Simulation summary

Task: estimate the r2SCAN+U result for KFeO2 (I-4).
Answer: volume 15.9 Å³ per atom
Experimentally, KFeO2 (Pbca) has a volume of 15.55 Å³/atom (diffraction).

Q: What does r2SCAN+rVV10 give for ScPdP (F-43m)?
A: The volume is 17.6 Å³ per atom.